{"compound": "Co2TiSi", "space_group": "Fm-3m, cubic", "method": "r2SCAN meta-GGA", "compression modulus [GPa]": 218}
{"compound": "Y2AuSe", "space_group": "Cmcm, orthorhombic", "method": "r2SCAN meta-GGA", "E_form [eV per atom]": -1.50}
{"compound": "Sr2Cu6P5", "space_group": "I4/mmm, tetragonal", "method": "r2SCAN meta-GGA", "interband contribution to ε_2 at 0.5 eV": 24, "interband contribution to ε_2 at 0.75 eV": 9.6, "interband contribution to ε_2 at 1 eV": 4.3, "interband contribution to ε_2 at 1.25 eV": 6.7, "interband contribution to ε_2 at 1.5 eV": 9.6, "interband contribution to ε_2 at 2 eV": 12}
{"compound": "BaNiGe", "space_group": "Pnma", "experimental value": "volume 25.03 Å³/atom (293 K, diffraction)", "method": "r2SCAN meta-GGA", "V/N [Å³ per atom]": 25.2}
{"compound": "SrAuGe", "space_group": "P6_3/mmc, hexagonal", "method": "r2SCAN meta-GGA", "interband contribution to ε_2 at 0.5 eV": 6.9, "interband contribution to ε_2 at 0.75 eV": 2.6, "interband contribution to ε_2 at 1 eV": 3.2, "interband contribution to ε_2 at 1.25 eV": 13, "interband contribution to ε_2 at 1.5 eV": 25, "interband contribution to ε_2 at 2 eV": 12}
{"compound": "Sr3Zn4Ga2", "space_group": "C2/m, monoclinic", "method": "r2SCAN meta-GGA", "shear modulus μ [GPa]": 21.8, "E-modulus [GPa]": 55.4, "Poisson's coefficient ν": 0.27, "mass density [g cm⁻³]": 4.92, "B [GPa]": 35.8, "A^U": 2.2}
{"compound": "CaMgSnAs2", "space_group": "Cmc2_1, orthorhombic", "method": "r2SCAN+SOC", "hole-band spin splitting [meV]": 5, "conduction-band spin splitting Δ_c [meV]": 24}
{"compound": "Li4SrAs2", "space_group": "R-3m, rhombohedral", "method": "r2SCAN meta-GGA", "E_form [eV per atom]": -1.00}
{"compound": "Ti2NiRh2", "space_group": "Cmc2_1, orthorhombic", "method": "r2SCAN meta-GGA", "D(E_F) [per eV per atom]": 0.55}
{"compound": "Pd12Cu3Au", "space_group": "P4/mmm, tetragonal", "method": "r2SCAN meta-GGA", "absorption cross section per unit volume of a small sphere in water from 400 to 700 nm [μm²/μm³]": 17, "absorption cross section per unit volume of a small sphere in water from 700 to 1350 nm [μm²/μm³]": 3.5}
{"compound": "RbNa(NH2)2", "space_group": "Pnma, orthorhombic", "method": "r2SCAN+rVV10 shifted to the HSE06 gap", "refractive index for 589 nm light polarised parallel to the a-axis": 1.64, "index of refraction along b at a wavelength of 589 nm": 1.64, "refractive index n_c at 589 nm": 1.65}
{"compound": "C7H5BrN2", "space_group": "P2_1/c, monoclinic", "method": "r2SCAN+rVV10", "per-atom electron population of the occupied Br(4p) states": 5.0, "band center ε_4p − E_VBM of occupied Br states [eV]": -2.59}
{"compound": "Na3Fe2Br8", "space_group": "C2/m", "method": "r2SCAN+U+rVV10", "magnetic moment [μ_B/atom]": 0.69}
{"compound": "NbCoB", "space_group": "Pnma, orthorhombic", "method": "r2SCAN meta-GGA", "D(E_F) [per eV per atom]": 0.67}
{"compound": "SrTa2Nb2O6", "space_group": "P4/mmm, tetragonal", "method": "r2SCAN meta-GGA", "elastic constant C11 [GPa]": 501, "elastic constant C12 [GPa]": 106, "elastic constant C13 [GPa]": 110, "elastic constant C33 [GPa]": 338, "elastic constant C44 [GPa]": 93.6, "elastic constant C66 [GPa]": 125}
{"compound": "La2MnIr2", "space_group": "Immm, orthorhombic", "method": "r2SCAN meta-GGA", "per-atom electron population of the occupied Ir(5d) states": 8.1, "iridium 5d band centre (filled states only, Fermi level at zero) [eV]": -2.57}
{"compound": "C7H3O2N2Cl", "space_group": "P-1, triclinic", "method": "r2SCAN+rVV10", "EFG tensor eigenvalue V_zz for Cl [×10²¹ V/m²]": 37.3, "asymmetry parameter of the electric field gradient at Cl": 0.20, "Cl NQCC (absolute value) [MHz]": 73.6, "highest zero-field quadrupole resonance frequency of the Cl nuclei [MHz]": 37.0}
{"compound": "BaFeN2", "space_group": "C2/c, monoclinic", "method": "r2SCAN meta-GGA", "E_form [eV per atom]": -0.54}
{"compound": "Sr3WN3", "space_group": "P6_3/m, hexagonal", "method": "r2SCAN meta-GGA", "elastic constant C11 [GPa]": 96.7, "elastic constant C12 [GPa]": 38.2, "elastic constant C13 [GPa]": 41.9, "elastic constant C33 [GPa]": 117, "elastic constant C44 [GPa]": 37.4}
{"compound": "Pd3Cu2B", "space_group": "Cmmm, orthorhombic", "method": "r2SCAN meta-GGA", "ρλ product along the least favorable axis [×10⁻¹⁶ Ω m²]": 12.4}
{"compound": "Sc2Zn2Sn", "space_group": "P4/mbm", "method": "r2SCAN meta-GGA", "distance between nearest zinc atoms [angstrom]": 2.41, "shortest Zn–Sn bond length [angstrom]": 2.69, "shortest Sc–Zn bond length [angstrom]": 2.89}
{"compound": "WC-type vanadium nitride", "space_group": "P-6m2, hexagonal", "method": "r2SCAN meta-GGA", "per-atom electron population of the occupied V(3d) states": 3.5, "vanadium 3d band centre (filled states only, Fermi level at zero) [eV]": -2.86, "per-atom electron population of the occupied N(2p) states": 4.1, "nitrogen 2p band centre (filled states only, Fermi level at zero) [eV]": -4.99}
{"compound": "Rb2TlRuCl6", "space_group": "I4/m, tetragonal", "method": "r2SCAN+rVV10", "band center ε_4d − E_VBM of occupied Ru states [eV]": -2.21, "per-atom electron population of the occupied Cl(3p) states": 5.5, "band center ε_3p − E_VBM of occupied Cl states [eV]": -3.21}
{"compound": "BiCoTeO6", "space_group": "P-31c, trigonal", "method": "r2SCAN+U", "ab-plane hole mass [m_e]": 2.1, "hole effective mass along the c axis [m_e]": 0.97}